According to TPSS, GeBiSbSe4 (#160) has a computed Eg of 0.00 eV. According to r2SCAN, Al2NP (#160) (+1% biaxial strain parallel to (11-20)) has a computed Eg of 0.00 eV. In the lab, InS (orthorhombic, Pnnm) shows a band gap of 2.11 eV (single crystal, 10 K, optical absorption). According to LDA (VWN), InS (#194) (starting from the P63/mmc structure) has a computed Eg of 0.54 eV. In the lab, WSSe (P3m1) shows an optical gap of 1.89 eV (film, 1 layer, 4 K, reflectance contrast and photoluminescence). At the r2SCAN level, 2H-WSSe (P63mc) shows a computed Eg of 0.92 eV. At the GW (G0W0 from PBE) level, tetragonal PbTiO3 (P4mm) (+1% uniaxial strain along [001]) shows a computed Eg of 3.50 eV. At the r2SCAN level, ZrTa2N3 (#164) shows a computed Eg of 0.00 eV. At the r2SCAN level, PbSiPAs (#160) shows a computed Eg of 0.00 eV. According to PBEsol, a free-standing 2D crystal of GaTe has a computed Eg of 1.31 eV. In experiments on unstrained HfS0.5Se1.5 (alloy, P-3m1), the band gap is 1.35 eV (300 K, optical absorption edge). According to HSE06, ordered HfS0.5Se1.5 (#156) ([11-20] axis strained by +2.4%, remaining dimensions unchanged) has a computed Eg of 1.18 eV. At the r2SCAN level, NaCaAsO4 (#62) shows a computed Eg of 4.27 eV. When unstrained BiSbSe2Te (tetradymite solid solution, R-3m) is measured, the band gap is 0.3 eV (77 K, scanning tunneling spectroscopy). At the HSE06@PBE level, BiSbSe2Te (#160) (+1% [1-100] uniaxial strain) (remark: doubtful: the step to a band edge, which was taken from another method's bands, may not hold here) shows a computed Eg of 0.00 eV. At the PBEsol level, TaNb4VN6 (P4/mmm) (at 5 GPa) shows a computed Eg of 0.00 eV. In experiments on LuGa3 (Pm-3m), the band gap is 0 eV (a metal, no gap). According to LDA, LuGa3 (Pm-3m) has a computed Eg of 0.00 eV. According to HSE06@PBE, NaLiClBr (R3m) (-1.5% uniaxial strain along [0001]) has a computed Eg of 5.67 eV. At the PBEsol level, BaZrP2O8 (#164) shows a computed Eg of 3.95 eV. When Al0.2Ga0.8N (alloy, wurtzite, P63mc) is measured, the band gap is 3.88 eV (film, 295 K, optical transmission). At the PBE+D3 level, Ga4AlN5 (R3m) (+1.12% shear strain between [1-100] and [0001]) shows a computed Eg of 2.07 eV. Experiment gives BN (hexagonal, P63/mmc) a band gap of 5.97 eV (single crystal). According to HSE06@PBE, BN (#42) has a computed Eg of 4.61 eV. In experiments on unstrained CuScO2 (3-layer polytype, R-3m), the optical gap is 3.88 eV (powder, UV-vis absorption spectra). According to GW (G0W0 from PBE), 2H-CuScO2 (#194) (fixed CuInO2 cell) has a computed Eg of 3.53 eV. Experimentally, HgI2 (P42/nmc) has a band gap of 2.13 eV (tetragonal, 298 K). At the HSE06 level, coccinite (HgI2) shows a computed Eg of 2.10 eV. At the PBE+D3(BJ) level, MgSeO (#146) (fixed MgTeO cell) shows a computed Eg of 1.35 eV. Experiment gives unstrained ZnGeN2 (Pna21) a band gap of 3.2 eV. According to PBE, ZnGeN2 (#156) (fixed ZnSnN2 cell) has a computed Eg of 0.00 eV. At the PW91 level, ordered Ga0.5Al0.5Sb (#156) (remark: doubtful: the gap is so narrow that the bands may be crossed or inverted) shows a computed Eg of 0.09 eV. At the vdW-DF-C09 level, MgCdZnO3 (P21) shows a computed Eg of 0.97 eV. At the PBEsol level, RbCuAlN2 (#115) (+1.5% biaxial strain parallel to (001)) shows a computed Eg of 0.00 eV.